r2SCAN+U run on triclinic ferric titanate (#2) finished: volume = 10 Å³ per atom; vs experiment: Fe2TiO5 (C2/c): volume 10.43 Å³/atom (diffraction)
r2SCAN run on hexagonal Mn2Ge (#189) finished: volume = 14 Å³ per atom
r2SCAN run on tetragonal Ag2GaBTe4 (#82) finished: volume = 27 Å³ per atom
optB86b-vdW run on monoclinic scandium(III) telluride (#12) finished: volume = 29 Å³ per atom; vs experiment: Sc2Te3 (Fddd): volume 29.41 Å³/atom (298 K, diffraction)
r2SCAN run on tetragonal Ba4Pb3Ti4Nb4O24 (#111) finished: volume = 13 Å³ per atom
HSEsol run on tetragonal ordered Hg0.5Cd0.5SiAs2 (#82) finished: volume = 23 Å³ per atom
r2SCAN+rVV10 run on InSbSeS2 (R3m) finished: volume = 24 Å³ per atom
r2SCAN+rVV10 run on hexagonal LiWN2 (#194) finished: volume = 10 Å³ per atom